Formula & Space group & Case & experiment & Functional & Remark & Result \\
\hline
Zr5S9Se & P3m1 & on the lattice of Sn5S9Se & - & HSE06@PBE & - & calculated band gap 1.36 eV \\
TaPt$_3$S$_6$Se$_2$ & No. 10 & -2% (100) biaxial strain & - & GFN1-xTB (tight binding) & doubtful: the average over energy may be far from the value at the Fermi level itself, and can even change the other way & density of states within about 0.4 eV of the Fermi level 0.349 states/eV per atom \\
cubic BaRuO$_3$ & - & pressure: 8 GPa & BaRuO3 (3C cubic perovskite, Pm-3m) at ambient pressure: saturation moment per atom 0.16 μB & optB86b-vdW & - & magnetic moment 0.21 μB per atom \\
ordered Ta$_{0.5}$Nb$_{0.5}$P & No. 44 & +1.6% (001) biaxial strain, out-of-plane dimension fixed & - & SevenNet-l3i5 (machine-learned potential) & without LO-TO splitting & highest zone-center phonon 312 cm⁻¹ \\
Au$_5$Ag$_6$Al$_3$ & No. 156 & - & - & DFT (PBEsol) & - & volume 16.5 Å³ per atom \\
L10 FeNi & P4/mmm & - & FeNi (alloy, Fm-3m): saturation moment per atom 1.64 μB (magnetic induction) & DFT (LDA) & - & magnetic moment 1.47 μB per atom \\
Fe$_5$Ni & No. 164 & - & - & MACE-MPA-0 (machine-learned potential) & - & elastic constant C11 179.8 GPa; elastic constant C12 62.02 GPa; elastic constant C13 37.19 GPa; elastic constant C33 231.3 GPa; elastic constant C44 25.63 GPa \\
La$_3$Ga$_5$VO$_{14}$ & No. 150 & - & - & PBE+U & - & volume 13.4 Å³ per atom \\
Ti$_2$Ru$_4$IrAl$_3$ & No. 99 & - & - & SevenNet-0 (machine-learned potential) & - & elastic constant C44 68.39 GPa \\
FeNi$_2$O$_4$ & No. 227 & +1.6% (001) biaxial strain, out-of-plane dimension fixed & - & PET-OMAD-S (machine-learned potential) & - & energy relative to the unstrained cell 6.544 meV/atom; mean in-plane stress, positive in tension 7.034 GPa \\
Ni$_2$Ag$_3$Cu$_2$Ga & No. 47 & -3% (001) biaxial strain & - & DFT (LDA) & doubtful: it includes the strain energy of another functional's geometry & energy relative to the unstrained cell -10.89 meV/atom \\
La2PbTiO6 & P4/mmm & - & - & DFT (PBEsol) & - & volume 14.1 Å³ per atom \\
In$_4$BP$_5$ & No. 8 & - & - & DFT (r2SCAN) & - & volume 22.4 Å³ per atom \\
GeWSe$_4$ & No. 10 & in the unit cell of SnWSe$_4$ & - & rev-vdW-DF2 & - & calculated band gap 0.00 eV \\
In$_2$GaAs$_3$ & No. 186 & -1% (0001) biaxial strain & - & DFT (LDA) & - & energy relative to the unstrained cell 2.185 meV/atom; mean in-plane stress, positive in tension -1.375 GPa \\
L10 NiZn & No. 123 & under uniaxial strain of -0.5% in the [110] direction & - & DFT (PBE) & without LO-TO splitting & highest zone-center phonon 250 cm⁻¹ \\